Calculated properties

Within PBE+D3(BJ), Sb substituting for Te (site 2 of 2) in Mo2SSeTe2 in P3m1 (25% Sb) is found to have a lattice constant a of 3.304 Å, a lattice constant c of 13.25 Å, a mean distance from the doped site to its 3 nearest neighbours of 2.843 Å and a change in volume per atom of -0.968 %.
Within DFT (PBEsol), Ti2ZrHfO8 in C222, No. 21 is found to have a lattice constant a of 5.490 Å, a lattice constant b of 10.10 Å and a lattice constant c of 5.490 Å.
Within PBE+D3(BJ), P replacing Se (P_Se) in hafnium diselenide in P-3m1, No. 164 (12.5% P doping, -1% biaxial strain in the (0001) plane) is found to have a lattice constant a of 3.678 Å, a lattice constant c of 5.945 Å, a mean distance from the doped site to its 3 nearest neighbours of 2.553 Å and a change in volume per atom of -2.368 %.
Within DFT (PBEsol), Cd substituting for In (site 1 of 2) in InGaP2 in P3m1 (12.5% Cd) is found to have a lattice constant a of 7.966 Å, a lattice constant c of 6.575 Å, a mean distance from the doped site to its 4 nearest neighbours of 2.502 Å and a change in volume per atom of -0.386 %.
Within DFT (PBEsol), In replacing Pb (In_Pb) (site 1 of 2) in SnPb4Se5 in I4/mmm, No. 139 (doped with 25% indium) is found to have a lattice constant a of 4.256 Å, a lattice constant c of 30.12 Å, a mean distance from the doped site to its 6 nearest neighbours of 2.978 Å and a change in volume per atom of -2.469 %.
Within r²SCAN+D3(BJ), ZrPtS2Se2 in Pm is found to have a lattice constant a of 5.953 Å, a lattice constant b of 3.672 Å, a lattice constant c of 6.039 Å, a density of 6.397 g/cm³, a mean distance to the nearest neighbour of 2.469 Å and a β of the conventional cell of 91.97 °.
Within DFT (PBE), cubic perovskite yttrium orthoaluminate is found to have a lattice constant a of 3.713 Å, a density of 5.317 g/cm³, a mean distance to the nearest neighbour of 2.010 Å and a mean distance from Y to its 12 nearest neighbours of 2.625 Å. Experimentally, YAlO3 (Pnma) has a density of 5.37 g/cm³ (298 K, Ce-activated).
Ge replacing Ga (Ge_Ga) (site 4 of 4) in Ga2SeS in P3m1, No. 156 (site fraction 1/16) was studied in PBE+D3(BJ), where its lattice constant a equals 3.714 Å, its lattice constant c equals 15.59 Å, its mean distance from the doped site to its 4 nearest neighbours equals 2.470 Å and its change in volume per atom equals 0.617 %.
ilmenite-type zinc metatitanate in R-3, No. 148 was studied in DFT (PBEsol), where its lattice constant a equals 5.064 Å, its lattice constant c equals 13.83 Å, its density equals 5.232 g/cm³, its mean distance to the nearest neighbour equals 1.899 Å and its shortest distance between two atoms equals 1.870 Å. Experimentally, it has a = 5.078, c = 13.924 Å (single crystal, single-crystal X-ray diffraction) and a density of 5.16 g/cm³.
Within r²SCAN+rVV10, Zn replacing Al (Zn_Al) in AgSb2AlTe5 in P3m1, No. 156 (site fraction 1/4) is found to have a lattice constant a of 4.192 Å, a lattice constant c of 17.08 Å, a mean distance from the doped site to its 6 nearest neighbours of 2.917 Å and a change in volume per atom of 0.077 %.
Within r2SCAN meta-GGA, Pb2Pd in I4/mcm, No. 140 is found to have a lattice constant a of 6.946 Å and a lattice constant c of 5.897 Å. As measured, Pb2Pd (I4/mcm) has a = 6.849, c = 5.833 Å (CuAl2 type, X-ray diffraction).
Within DFT (PBEsol), In4SbAs3 in P-42m, No. 111 (at a (001) biaxial strain of +3%) is found to have a lattice constant a of 6.370 Å and a lattice constant c of 6.003 Å.
Within DFT (PBEsol), Sb substituting for Mg (site 2 of 2) in Mg2SnGeO6 in R3 (1 in 8) is found to have a lattice constant a of 5.218 Å, a lattice constant c of 14.04 Å, a mean distance from the doped site to its 6 nearest neighbours of 2.285 Å and a change in volume per atom of 4.709 %.
As replacing S (As_S) (next to 2 Sn and 1 Ti) in Sn3TiS8 in R-3m, No. 166 (site fraction 1/16) was studied in DFT (PBEsol), where its lattice constant a equals 7.291 Å, its lattice constant c equals 17.49 Å, its mean distance from the doped site to its 3 nearest neighbours equals 2.725 Å and its change in volume per atom equals 1.573 %.
Within DFT (PBE), AlCo2Nb in P4/mmm, No. 123 is found to have a lattice constant a of 2.797 Å, a lattice constant c of 6.569 Å, a density of 7.681 g/cm³, a mean distance to the nearest neighbour of 2.523 Å and a shortest distance between two atoms of 2.472 Å.
AlIn6 in C2/m, No. 12 was studied in DFT (PBE), where its lattice constant a equals 11.67 Å, its lattice constant b equals 3.328 Å and its lattice constant c equals 9.401 Å.
Within DFT (PBE), N replacing O (N_O) (next to 2 P) in cubic zirconium pyrophosphate in Pa-3, No. 205 (site fraction 1/28) is found to have a lattice constant a of 8.530 Å, a mean distance from the doped site to its 2 nearest neighbours of 1.599 Å and a change in volume per atom of 0.215 %.
Bi replacing Mo (Bi_Mo) (site 2 of 2) in WMo3S8 in Imm2, No. 44 (site fraction 1/6) was studied in rVV10, where its lattice constant a equals 3.324 Å, its lattice constant b equals 24.51 Å, its lattice constant c equals 5.759 Å, its mean distance from the doped site to its 6 nearest neighbours equals 2.658 Å and its change in volume per atom equals 5.332 %.
Within r2SCAN meta-GGA, Cd substituting for Sn in Au2In3Sn in R3m (1 in 4) is found to have a lattice constant a of 4.665 Å, a lattice constant c of 22.86 Å, a mean distance from the doped site to its 4 nearest neighbours of 2.868 Å and a change in volume per atom of -0.772 %.
CoNi4Al5 in P4/m was studied in DFT (PBE), where its lattice constant a equals 6.467 Å, its lattice constant c equals 2.873 Å, its density equals 5.922 g/cm³, its mean distance to the nearest neighbour equals 2.490 Å and its shortest distance between two atoms equals 2.484 Å.
Sc2AsPO8 in I-4m2 was studied in DFT (PBE), where its lattice constant a equals 6.751 Å and its lattice constant c equals 5.989 Å.
Within r2SCAN meta-GGA, Y substituting for La (8-fold site) in La5Sb3 in P63/mcm (1 in 20) is found to have a lattice constant a of 9.550 Å, a lattice constant c of 6.668 Å, a mean distance from the doped site to its 8 nearest neighbours of 3.344 Å and a change in volume per atom of -0.839 %.
Si replacing As (Si_As) (site 2 of 3) in AlGa5P3As3 in Pm, No. 6 (site fraction 1/6) was studied in r2SCAN meta-GGA, where its lattice constant a equals 6.821 Å, its lattice constant b equals 3.918 Å, its lattice constant c equals 9.644 Å, its mean distance from the doped site to its 4 nearest neighbours equals 2.397 Å and its change in volume per atom equals -0.105 %.
MoNb3CN2 in I4mm, No. 107 was studied in r2SCAN meta-GGA, where its lattice constant a equals 4.397 Å and its lattice constant c equals 8.603 Å.
Within r2SCAN meta-GGA, In in R-3m is found to have a lattice constant a of 3.536 Å and a lattice constant c of 7.408 Å.
ReSTe in I-4m2, No. 119 was studied in DFT (PBEsol), where its lattice constant a equals 7.093 Å and its lattice constant c equals 10.03 Å.
AgAu in P-6m2, No. 187 was studied in DFT (PBE), where its lattice constant a equals 2.927 Å, its lattice constant c equals 4.847 Å, its density equals 14.08 g/cm³, its mean distance to the nearest neighbour equals 2.927 Å and its shortest distance between two atoms equals 2.927 Å.
Within r2SCAN meta-GGA, Se replacing As (Se_As) in In4AsP3 in P-43m, No. 215 (site fraction 1/4) is found to have a lattice constant a of 5.978 Å, a mean distance from the doped site to its 4 nearest neighbours of 2.732 Å and a change in volume per atom of 1.246 %.
Sn replacing Sb (Sn_Sb) (site 4 of 4) in Al5AsSb4 in R3m, No. 160 (site fraction 1/16) was studied in DFT (PBEsol), where its lattice constant a equals 4.285 Å, its lattice constant c equals 52.88 Å, its mean distance from the doped site to its 4 nearest neighbours equals 2.642 Å and its change in volume per atom equals 0.017 %.
Within DFT (PBEsol), Sb replacing Si (Sb_Si) (next to 2 Ge, 1 Ir and 5 Ni) in Ni3IrGeSi3 in Pm, No. 6 (doped with 8.33% antimony) is found to have a lattice constant a of 5.284 Å, a lattice constant b of 3.410 Å, a lattice constant c of 5.818 Å, a mean distance from the doped site to its 8 nearest neighbours of 2.612 Å and a change in volume per atom of 2.421 %.
Within DFT (PBEsol), cubic perovskite cesium cadmium fluoride in Pm-3m, No. 221 is found to have a lattice constant a of 4.457 Å. In the lab, it shows a = 4.467 Å (cubic perovskite, 300 K, synchrotron powder x-ray diffraction).
Within DFT (PBE), monoclinic aluminum niobate is found to have a lattice constant a of 12.25 Å, a lattice constant b of 3.793 Å, a lattice constant c of 6.537 Å, a density of 4.222 g/cm³, a mean distance to the nearest neighbour of 1.874 Å and a β of the conventional cell of 107.8 °. Experimentally, it has a = 12.156, b = 3.735, c = 6.489 Å (X-ray powder diffraction, on the paper's own axes).